Simulation summary

At the HSE06 hybrid DFT level, the (111) surface of Al1 O4 W1 in Cmmm (2 O termination above AlW, from the bulk band edges) shows a conduction band minimum below the vacuum level of 3.66 eV. At the r²SCAN+U level, the (111) surface of barium iron tantalate (Ba2FeTaO6) in Fm-3m (a half-occupied layer of Fe termination above BaO3, from the bulk band edges) shows a conduction band minimum below the vacuum level of 1.80 eV. According to r²SCAN+rVV10, the (100) surface of Ba3 Ga1 Sb3 in Pnma (3 Ba (out of Ba3Sb3) termination above 3 Sb (out of Ba3Sb3), 2 Ga, Ba3Sb3, Ba3Sb3, 2 Ga, Ba3Sb3, Ba3Sb3 and 2 Ga, from the bulk band edges) has a conduction band minimum below the vacuum level of 2.58 eV. According to r2SCAN meta-GGA, the (102) surface of BaZnPF in P4/nmm (ending in ZnF over Ba, from the bulk band edges) has a conduction band minimum below the vacuum level of 2.84 eV. According to HSE06 hybrid DFT, the (101) surface of VTe4 in P4/mcc (ending in Te over Te and V, from the bulk band edges) has a conduction band minimum below the vacuum level of 4.82 eV. At the HSE06 hybrid DFT level, the (11-1) surface of Cu1 In1 S1 Te1 in Cc (Te termination above In, from the bulk band edges) shows a conduction band minimum below the vacuum level of 4.30 eV. According to HSE06 hybrid DFT, the (0001) surface of InGeS3 in P-31m (ending in 3 S over Ge, from the bulk band edges) has a conduction band minimum below the vacuum level of 4.72 eV. At the HSE06 hybrid DFT level, the (001) surface of Cl7 Mn2 Rb3 in I4/mmm (Cl termination above Rb, from the bulk band edges) shows a conduction band minimum below the vacuum level of 0.83 eV. According to r²SCAN+rVV10, the (010) surface of germanium diphosphide (GeP2) in Pbam (P termination above P and P, from the bulk band edges) has a conduction band minimum below the vacuum level of 4.30 eV. According to HSE06 hybrid DFT, the (101) surface of high-temperature monoclinic bismuth orthophosphate (O termination above O and BiP, from the bulk band edges) has a conduction band minimum below the vacuum level of 2.95 eV. According to r2SCAN meta-GGA, the (01-12) surface of In1 Pb8 Rb5 in R-3m (Rb (out of RbPb) termination above Pb (out of RbPb) and Rb, from the bulk band edges) has a conduction band minimum below the vacuum level of 1.93 eV. At the r²SCAN+rVV10 level, the (110) surface of In1 K1 Te2 in I4/mcm (a half-occupied layer of K termination above Te, from the bulk band edges) shows a conduction band minimum below the vacuum level of 2.27 eV. According to r²SCAN+rVV10, the (11-2) surface of Ba1 Cu1 S4 Ta1 in P2_1/m (CuS termination above BaS, from the bulk band edges) has a conduction band minimum below the vacuum level of 3.66 eV. According to HSE06 hybrid DFT, the (001) surface of Co1 P3 Si3 in P2_1 (Si termination above SiP, from the bulk band edges) has a conduction band minimum below the vacuum level of 3.61 eV. At the r²SCAN+rVV10 level, the (100) surface of Bi3ScSe6 in P21/m (ending in BiSe over Se, from the bulk band edges) shows a conduction band minimum below the vacuum level of 3.79 eV. According to HSE06 hybrid DFT, the (001) surface of C6H4Cl2CuN2S in P21/m (ending in 2 H over half a plane of C and C2H2, from the bulk band edges) has a conduction band minimum below the vacuum level of 3.18 eV. According to HSE06 hybrid DFT, the (001) surface of C18H32MnN2O8P2 in P-1 (ending in H over CH4, C3H2 (out of C3H3), 2 H (out of H2N), PO (out of HPO) and O, from the bulk band edges) has a conduction band minimum below the vacuum level of 3.54 eV. According to r2SCAN meta-GGA, the (110) surface of tetragonal yttrium(III) phosphate (2 O termination above YP, from the bulk band edges) has a conduction band minimum below the vacuum level of 1.54 eV. According to r2SCAN meta-GGA, the (210) surface of cubic PbTiO3 in Pm-3m (ending in half a plane of PbO over TiO2, from the bulk band edges) has a conduction band minimum below the vacuum level of 3.58 eV. At the r2SCAN meta-GGA level, the (100) surface of MgAgAs-type ErPtSb (ErSb termination above Pt, from the bulk band edges) (remark: 4f levels left out) shows a conduction band minimum below the vacuum level of 3.14 eV. At the HSE06 hybrid DFT level, the (011) surface of B-type AlP3O9 in P21/c (ending in AlO3 over P, from the bulk band edges) shows a conduction band minimum below the vacuum level of 1.55 eV. According to r2SCAN meta-GGA, the (110) surface of MgZnS2 in Pna21 (ending in ZnS over MgS, from the bulk band edges) has a conduction band minimum below the vacuum level of 3.05 eV. According to HSE06 hybrid DFT, the (110) surface of Hg1 O2 Rb2 in I4/mmm (Hg1 O2 Rb2 termination above Hg1 O2 Rb2, from the bulk band edges) has a conduction band minimum below the vacuum level of 1.33 eV. According to r²SCAN+rVV10, the (100) surface of Ag1 As1 In2 S2 in I-4m2 (Ag1 As1 In2 S2 termination above Ag1 As1 In2 S2, from the bulk band edges) has a conduction band minimum below the vacuum level of 5.14 eV. According to HSE06 hybrid DFT, the (001) surface of Y4MgV3O12 in P-1 (ending in 1.5 O (out of 2 O) over MgV, from the bulk band edges) has a conduction band minimum below the vacuum level of 2.94 eV. At the r²SCAN+rVV10 level, the (101) surface of bismuthinite (bismuth sulphide) in Pnma (S termination above S, from the bulk band edges) shows a conduction band minimum below the vacuum level of 4.71 eV. According to HSE06 hybrid DFT, the (001) surface of BaAgP3O9 in P212121 (ending in O over O and BaO, from the bulk band edges) has a conduction band minimum below the vacuum level of 1.50 eV. According to HSE06 hybrid DFT, the (11-1) surface of Ag2 Ga1 In1 Se2 Te2 in C2 (Ag termination above Se, from the bulk band edges) has a conduction band minimum below the vacuum level of 4.47 eV. According to HSE06 hybrid DFT, the (100) surface of type-I clathrate Si in Pm-3n (ending in 6 Si over 2 Si, from the bulk band edges) has a conduction band minimum below the vacuum level of 3.96 eV. As measured, Si (Fd-3m) has an electron affinity of 3.83 eV ((100) face, angle-resolved UPS). According to r2SCAN meta-GGA, the (010) surface of As1 P4 Y1 in P2_1/m (YAs termination above P, from the bulk band edges) has a conduction band minimum below the vacuum level of 4.20 eV. According to r2SCAN meta-GGA, the (001) surface of BaMg2(BO3)2 in P-1 (ending in MgO over B, from the bulk band edges) has a conduction band minimum below the vacuum level of 1.10 eV. At the HSE06 hybrid DFT level, the (010) surface of HgCdTe2 in Pmn21 (ending in HgTe over HgTe, from the bulk band edges) shows a conduction band minimum below the vacuum level of 4.70 eV.